Simulation summary

formula  symmetry  system  method  remark  result  experiment
SmCrO3  Pnma  -  r²SCAN+rVV10  -  compressional wave velocity v_p 6.79 km s⁻¹; v_T 3.70 km s⁻¹; Debye characteristic temperature 548 K  -
weissbergite (thallium antimony sulfide)  -  -  HSE  it relaxed far from the starting structure  formation enthalpy -0.4 eV atom⁻¹  -
C15 V2Zr  Fd-3m  -  DFT-LDA  -  spin magnetic moment of V 0.00 μB  -
Ba5O15Ta4  P-3m1  -  r²SCAN+D3  of the electrons alone, at long wavelengths  optical index n 2.10; optical birefringence 0.110  -
indium phosphide  -  -  PBE0  -  polycrystalline shear modulus G 36.2 GPa; Young's modulus of a randomly oriented polycrystal 92.6 GPa; effective isotropic Poisson ratio 0.281; elastic stiffness constant C11 102 GPa; elastic stiffness constant C12 54.7 GPa; elastic stiffness constant C13 54.7 GPa  shear modulus 36.5 GPa (zincblende, isotropic polycrystal average), Young's modulus 86 GPa, Poisson's ratio 0.292 (isotropic average of measured elastic constants), C11 102.2 GPa (single crystal, 298 K), C12 56.1 GPa
europium hexaboride  Pm-3m  -  BEEF-vdW  -  calculated energy gap 0.0 eV  -
paraelectric cesium dihydrogen phosphate  -  -  vdW-DF2  -  compressional wave velocity v_p 3.43 km s⁻¹; v_T 1.79 km s⁻¹; Debye characteristic temperature 232 K  -
Cr3Si-type trimolybdenum silicide  -  -  r²SCAN0  -  incompressibility 287 GPa  -
layered perovskite distrontium ruthenate  -  -  LAK  -  spin magnetic moment of Ru 1.13 μB  -
CdSb-type zinc monoantimonide  -  -  HSEsol  -  V/N 24 A^3/atom  volume 24.41 Å³/atom (diffraction)
cubic barium zirconate  Pm-3m  -  optB86b-vdW  -  polycrystalline shear modulus G 97.8 GPa; Young's modulus of a randomly oriented polycrystal 243 GPa; effective isotropic Poisson ratio 0.245; elastic stiffness constant C11 315 GPa; elastic stiffness constant C12 81.0 GPa; elastic stiffness constant C13 81.0 GPa  shear modulus 103 GPa, Young's modulus 243 GPa, Poisson's ratio 0.237 (polycrystal, 96% dense, 298 K)
YbFe2O4  R-3m  -  revPBE  -  lattice parameter along the a axis 3.476 angstrom; lattice parameter c 25.657 angstrom  a = 3.44, c = 25.2 Å (298 K, powder x-ray diffraction)
cubic potassium niobate  -  -  rev-vdW-DF2  -  calculated energy gap 1.5 eV  -
Bi6Cu3IS10  Pnma  on the r2SCAN structure  PBE0  -  calculated lowest direct bandgap 2.01 eV  -
rhombohedral bismuth selenide  -  -  r²SCAN  -  incompressibility 23 GPa  bulk modulus 32.9 GPa (powder, equation-of-state fit)
scheelite-type sodium periodate  I4_1/a  -  HSE  -  lattice parameter along the a axis 5.378 angstrom; lattice parameter c 11.985 angstrom  a = 5.32, c = 11.93 Å (scheelite type)